PET-OMat-S (machine-learned potential) run on LiTiV2O6 (No. 8) finished: lowest zone-center optical phonon frequency (negative if imaginary) = 79.73 cm⁻¹
DFT-PBEsol run on W2NbCN2 (No. 8), Cm ordering, 67% unlike pairs finished: density of states within about 0.4 eV of the Fermi energy = 0.379 states/eV per atom
DFT-PBEsol run on GaSb (No. 119), pressure: 1.5 GPa finished: atomic volume = 22.3 A^3/atom
DFT-PBEsol run on Al3P2As (No. 44) (remark: without LO-TO splitting) finished: highest-frequency Γ mode without LO–TO splitting = 431 cm⁻¹
PBE+D3(BJ) run on Cu2NF (No. 115) finished: ΔHf = -0.06 eV atom⁻¹
DFT (LDA) run on alpha-PbO, +2.25% biaxial strain in (001), no Poisson relaxation finished: strain energy Es = 9.269 meV atom⁻¹, mean in-plane stress (negative in compression) = 3.300 GPa
DFT-PBEsol run on TiSe (No. 62) finished: unit-cell parameter a = 6.403 angstrom, length of lattice vector b = 3.410 angstrom, lattice parameter c = 6.174 angstrom, ρ_calc = 6.249 g/cc, average nearest-neighbor distance ⟨dNN⟩ = 2.513 angstrom, shortest Se nearest-neighbour distance = 2.513 angstrom [observed: a = 6.462, b = 3.494, c = 6.222 Å (diffraction, on the paper's own axes)]
r2SCAN+D3(BJ) run on AuHO2, two-dimensional structure finished: lowest zone-center optical phonon frequency (negative if imaginary) = 245.2 cm⁻¹